| Compound | Symmetry | System | Functional | Remark | Result | measured |
|---|---|---|---|---|---|---|
| InGa$_{2}$SbAs$_{2}$ | Cm | - | LDA | - | ΔH$_{f}$ -0.21 eV per atom | - |
| LiH | R3m | -1.5% biaxial strain in the (0001) plane | HSE06 | - | cell volume per atom 7.8 A^3/atom | unstrained LiH (Fm-3m): volume 8.45 Å³/atom (diffraction) |
| NaO$_{2}$Cl | Cmcm | - | SevenNet-l3i5 (machine-learned potential) | doubtful: it relaxed to a cell whose proportions differ from the given one's by over 8% | ΔH$_{f}$ -0.62 eV per atom | NaO2Cl (C2/c): formation enthalpy -307.02 kJ/mol, or -0.79551 eV/atom (298 K) |
| Li$_{2}$ScYSe$_{4}$ | P2/m | - | PBEsol | doubtful | direction-averaged optical dielectric constant 7.808; static refractive index n(0) averaged over directions 2.794 | - |